Computed values

Crystal, Symmetry, Case, observed, Theory, Remark, Calculated energy band gap [eV]
CuPt-ordered AsGa2P, "R3m, rhombohedral", "ε = +2.4% along [0001], all other strain components zero", "unstrained AsGa2P (alloy, F-43m): band gap 2.0 eV (300 K)", PBE, -, 0.48
Sr2AlBiO6, Fm-3m, at 9 GPa, -, HSE06@PBE, -, 2.51
zinc-blende ZnS, F-43m, at 2 GPa, "ZnS (β, F-43m) at ambient pressure: band gap 3.54 eV (300 K)", PBEsol+U, -, 2.33
rhombohedral Ge5Si9, "R3m, rhombohedral", (0001) in-plane biaxial strain of -1.5%, -, PBEsol, -, 0.17
trigonal CaCl6PbSn, "P312, trigonal", "+2.4% biaxial strain parallel to (0001), zero out-of-plane strain", -, PBEsol, -, 2.77
Mo3S4Se2, P-3m1, -, -, HSE06, -, 0.00
tetragonal Al4AsP2Sb, "P-42m, tetragonal", "ε_[110] = -2.4%, uniaxial", -, GW (G0W0@PBE), -, 0.93
monoclinic GeO4Si, "Cc, monoclinic", (001) in-plane biaxial strain of +0.8%, -, PBE0@PBE, -, 6.78
trigonal CdS2Se2Zn3, "P3m1, trigonal", -, -, PBE, -, 0.72
rhombohedral Al2GaO6Sc, "R3, rhombohedral", -, -, HSE06, -, 6.48
tetragonal Ca2NbO6Ru, "I4/m, tetragonal", -, -, PBE, -, 0.00
rhombohedral AlO3Sc, "R3, rhombohedral", "R3 configuration, 62% heteroatomic pairs", -, LAK, -, 5.22
rhombohedral MoWZn12, "R-3m, rhombohedral", (0001) in-plane biaxial strain of -1.5%, -, PBEsol, -, 0.00
orthorhombic Cu3Pd3Sb2, "Pmm2, orthorhombic", in the Ag3Cu3Sb2 lattice, -, LAK, -, 0.00
trigonal B2C2HgLi, "P-3m1, trigonal", at 8 gigapascals, -, r2SCAN+D3(BJ)-ATM, -, 0.00
φ-AgIn2, "I4/mcm, tetragonal", (001) in-plane biaxial strain of -0.8%, "unstrained AgIn2 (C16, I4/mcm): band gap 0 eV (a metal, no gap)", LAK, -, 0.00
MnP-type NiSi, "Pnma, orthorhombic", [010]–[100] shear strain: +1.5%, "unstrained NiSi (Pnma): band gap 0 eV (a metal, no gap)", PBE, -, 0.00
hexagonal MoN2Zr, "P-6m2, hexagonal", (0001) in-plane biaxial strain of -1%, -, PBE, -, 0.00
trigonal Cs2O4PbSi, "P-3m1, trigonal", -, -, r²SCAN, -, 0.00
orthorhombic AlLaO3, "Imma, orthorhombic", at 2 gigapascals, AlLaO3 (perovskite) at ambient pressure: band gap 5.6 eV (d-state bandgap), PBE+D3, -, 3.71
cubic AlGe2O6Ta, "Fm-3m, cubic", -, -, PBE, -, 2.07
MnZnS2, P-3m1, -, -, r²SCAN, not the ground state, 0.64
cubic O8TiZr3, "P-43m, cubic", -, -, PBEsol+U, -, 3.64
tetragonal Si3Sn, "P-4m2, tetragonal", -, -, GW (G0W0@LDA), -, 0.61
orthorhombic NbO4Ru, "Cmmm, orthorhombic", -, -, HSE06, -, 0.00
rhombohedral CoCu4Ni, "R-3m, rhombohedral", -, -, LDA, -, 0.00
orthorhombic Si8Ti3W, "Amm2, orthorhombic", -, -, PBE, -, 0.00
GaSSeTl, -, two-dimensional structure, -, PBE, doubtful, 0.48
cubic Al3BN4, "P-43m, cubic", (001) in-plane biaxial strain of +3.6%, -, PBEsol, -, 2.85
rhombohedral Al3InO6, "R3, rhombohedral", -, -, PBE0@PBE, -, 5.91
2H-CuGaO2, P63/mmc, -, CuGaO2 (delafossite): optical gap 3.6 eV (direct absorption edge), r2SCAN+D3(BJ), -, 1.07
orthorhombic BaNiO3Sr, "Imm2, orthorhombic", -, -, PBE, -, 0.00